{"formula": "Ca2AgIn8", "sg": "P4/mmm", "case": "neutral Ca vacancy, 33-atom cell, from the pure elements", "xc": "HSE06", "remark": "doubtful: it includes the strain energy of another functional's geometry", "defect formation enthalpy ΔH_f [eV]": 1.64}
{"formula": "ZrRh5Al4(110) surface", "sg": "P4/mmm", "case": "8.4-Å-thick slab", "xc": "r2SCAN", "near-Fermi-level density of states (DOS, window half-width ≈ 0.2 eV) [states/eV per atom]": 0.522}
{"formula": "Hf4CuP(101) surface", "sg": "P4/mcc", "case": "4.0-Å-thick slab", "xc": "HSE06", "work function [eV]": 3.60}
{"formula": "LiNbO3-type magnesium titanium trioxide", "sg": "R3c", "xc": "RPA@r2SCAN", "formation enthalpy [eV per atom]": -3.17, "experiment": "MgTiO3 (R-3): formation enthalpy -1570 kJ/mol (298 K, Kubaschewski's thermochemical tables)"}
{"formula": "UOs2Si2", "sg": "Fmmm", "case": "Bi_Si defect, substituted fraction x = 1/16", "xc": "PBEsol+SOC", "near-Fermi-level density of states (DOS, window half-width ≈ 0.4 eV) [states/eV per atom]": 1.130, "total spin magnetic moment of the cell [μB]": 0.131, "maximum atom-resolved spin moment [μB]": 1.124, "highest atom-resolved orbital moment m_L in absolute value [μB]": 1.743}
{"formula": "Nb4Se3S3", "sg": "Pm", "xc": "LDA", "near-Fermi-level density of states (DOS, window half-width ≈ 0.4 eV) [states/eV per atom]": 0.501}
{"formula": "BaPdCl4(010) surface", "sg": "Pbcn", "case": "6.2-Å-thick slab", "xc": "r2SCAN+D3(BJ)", "VBM depth below vacuum [eV]": 5.89}
{"formula": "NaCl-type neptunium monoantimonide", "case": "Bi_Sb defect, substituted fraction x = 1/16", "xc": "PBEsol", "substitution energy [eV]": 0.62}